Calculated properties

Task: estimate the DFT-PBEsol result for Sc4GeTe4 (space group C2/m).
Answer: mean atomic volume 25.5 Å^3/atom

Task: estimate the DFT-PBEsol result for an indium-for-scandium substitution (In_Sc) in Sc4ZrN4 (space group I4/m, tetragonal) (substitution level 1/16).
Answer: near-Fermi-level density of states (DOS, window half-width ≈ 0.4 eV) 0.349 states/eV per atom

Task: estimate the PBEsol+D3(BJ) result for MgCd3Te4 (space group P-43m, cubic).
Answer: bulk modulus K 44 GPa

Q: What does DFT-r2SCAN give for the Fe2Rh2Pt5 (001) surface (space group Fmmm, orthorhombic) (d_slab = 11.5 Å)?
A: The calculated energy band gap is 0.00 eV.

Task: estimate the DFT-HSE06 result for a manganese-for-copper substitution (Mn_Cu) in Cu3Sn (space group P63/mmc, hexagonal) (5.56% Mn doping).
Answer: near-Fermi-level density of states (DOS, window half-width ≈ 0.4 eV) 0.233 states/eV per atom, spin polarization near the Fermi level 1.02 %, M_tot per cell 4.213 μ_B and largest atomic spin magnetic moment 4.312 μ_B

Task: estimate the DFT-HSE06 result for a neutral Y vacancy in Y2HfPt3Si4 (space group P-4m2) (30-atom cell, from the pure elements) (remark: doubtful: it includes the strain energy of another functional's geometry).
Answer: formation energy 4.73 eV

Q: What does AM05 give for a neutral selenium monovacancy (V_Se) (site 3 of 5) in MgZn5SSe5 (space group Pm, monoclinic) (relative to the pure elements, supercell of 24 atoms) (remark: doubtful: it includes the strain energy of another functional's geometry)?
A: The formation energy is 3.86 eV.

Q: What does DFT-PBEsol give for a neutral yttrium monovacancy (V_Y) (site 3 of 3) in SrY3Zn4 (space group P4/mmm, tetragonal) (32-atom host supercell)?
A: The near-Fermi-level density of states (DOS, window half-width ≈ 0.4 eV) is 0.731 states/eV per atom.

Task: estimate the AM05 result for SrCaCo4B4 (space group F222, orthorhombic).
Answer: near-Fermi-level density of states (DOS, window half-width ≈ 0.4 eV) 0.327 states/eV per atom

Task: estimate the DFT (LDA) result for Ba3Bi4O12 (space group Im-3, cubic).
Answer: near-Fermi-level density of states (DOS, window half-width ≈ 0.4 eV) 0.086 states/eV per atom

Q: What does DFT-HSE06 give for the Fe5Co3PdNi (110) surface (space group P4mm, tetragonal) (d_slab = 7.6 Å) (remark: doubtful)?
A: The spin polarization near the Fermi level is 0.05 %.

Task: estimate the DFT-r2SCAN result for a neutral germanium monovacancy (v_Ge) in TaVGe (space group P4/nmm, tetragonal) (relative to the pure elements, supercell of 24 atoms).
Answer: formation energy 3.32 eV

Task: estimate the MGGAC result for the MgCdSSe (100) surface (space group Pmn21, orthorhombic) (d_slab = 8.3 Å).
Answer: ionization potential 6.71 eV

Task: estimate the DFT-r2SCAN result for the Ba3Au3Ag2 (010) surface (space group Cmcm, orthorhombic) (d_slab = 11.6 Å).
Answer: surface formation energy 0.46 J m⁻²

Task: estimate the r²SCAN+SOC result for Nb5Pt4Cu (space group P4/mmm, tetragonal).
Answer: near-Fermi-level density of states (DOS, window half-width ≈ 0.4 eV) 0.688 states/eV per atom

Q: What does r²SCAN+rVV10 give for an antimony-for-silicon substitution (Sb_Si) in zircon (ZrSiO4) (substitution level 1/6)?
A: The M_tot per cell is 0.993 μ_B and the largest atomic spin magnetic moment is 0.133 μ_B.

Task: estimate the DFT-HSE06 result for the RuRh2Pd (11-20) surface (space group R-3m, rhombohedral) (d_slab = 8.0 Å).
Answer: near-Fermi-level density of states (DOS, window half-width ≈ 0.2 eV) 0.807 states/eV per atom

Q: What does DFT-PBEsol give for the LaAsS (010) surface (space group Pnma, orthorhombic) (d_slab = 9.8 Å)?
A: The surface formation energy is 1.27 J m⁻².

Task: estimate the DFT-PBEsol result for a gold-for-ruthenium substitution (Au_Ru) in La5Ru2 (space group P-1, triclinic) (substitution level 1/8).
Answer: near-Fermi-level density of states (DOS, window half-width ≈ 0.4 eV) 1.040 states/eV per atom

Q: What does DFT-r2SCAN give for Tl2Te3 (space group C2/c)?
A: The cell length a is 13.45 Å, the lattice parameter b is 6.629 Å, the lattice parameter c is 8.122 Å, the density is 7.565 g/cm3, the mean nearest-neighbor separation is 3.112 Å and the angle β between the conventional lattice vectors a and c is 106.3 °.
In experiments on Tl2Te3 (C2/c), a = 13.275, b = 6.562, c = 7.918 Å (crystal structure determination, on the paper's own axes). In experiments on Tl2Te3 (monoclinic, Cc), the density is 7.988 g/cm³ (X-ray density, X-ray diffraction).

Task: estimate the DFT-PBEsol result for neutral fluorine in an interstitial position (F_i) in BaUO4 (space group Pbcm, orthorhombic) (24-atom host supercell).
Answer: max. displacement of host atoms 1.041 Å

Task: estimate the LDA (VWN) result for a neutral platinum-on-molybdenum antisite defect (Pt_Mo) in MoPt7 (space group I4/mmm, tetragonal) (40-atom host supercell).
Answer: near-Fermi-level density of states (DOS, window half-width ≈ 0.4 eV) 1.117 states/eV per atom

Q: What does DD-RSH-CAM give for FeSeS (space group P21/c, monoclinic)?
A: The calculated maximum gap around the Fermi energy is 2.357 eV and the calculated HOMO-LUMO energy gap ΔEHL is 2.357 eV.

Q: What does DFT-HSE06 give for the (11-20) surface of HCoOCl (space group P63mc) (8.2 Å film)?
A: The slab thickness d between the centres of the outermost atoms is 7.734 Å and the shortest interatomic contact is 0.959 Å.

Task: estimate the vdW-DF-C09 result for the Sr3YZn4 (110) surface (space group P4/mmm, tetragonal) (d_slab = 13.2 Å).
Answer: near-Fermi-level density of states (DOS, window half-width ≈ 0.2 eV) 0.788 states/eV per atom

Q: What does PBEsol+D3 give for Cu3AgCd2Ge2S4Se4 (space group C2, monoclinic) (remark: doubtful: it includes the strain energy of another functional's geometry)?
A: The ΔEf is -0.33 eV per atom.

Task: estimate the DFT-r2SCAN result for SmN (space group Fm-3m, cubic) (remark: doubtful: the cells may be in different spin or electronic states, so their differences needn't come from the stated change).
Answer: near-Fermi-level density of states (DOS, window half-width ≈ 0.4 eV) 1.694 states/eV per atom

Q: What does WC give for MgZnSe2 (space group Cmmm, orthorhombic)?
A: The calculated energy band gap is 1.70 eV.

Task: estimate the DFT-HSE06 result for Ta3Nb4Rh (space group P4/mmm, tetragonal).
Answer: near-Fermi-level density of states (DOS, window half-width ≈ 0.2 eV) 0.793 states/eV per atom

Q: What does DFT-PBEsol give for neutral hydrogen in an interstitial position (H_i) in V6MnCo (space group P4/mmm, tetragonal) (32-atom host supercell)?
A: The near-Fermi-level density of states (DOS, window half-width ≈ 0.4 eV) is 0.842 states/eV per atom.

Q: What does DFT (LDA) give for the MgSc4PdCu2 (11-20) surface (space group R-3m, rhombohedral) (d_slab = 4.7 Å) (remark: doubtful: it includes the strain energy of another functional's geometry)?
A: The surface formation energy is 1.46 J m⁻².

Task: estimate the PET-OMAD-S (machine-learned potential) result for Ta2NbW3Al2 (space group C2).
Answer: aggregate shear-wave velocity VS 2.571 km s⁻¹ and θD from the mean sound velocity 339.0 K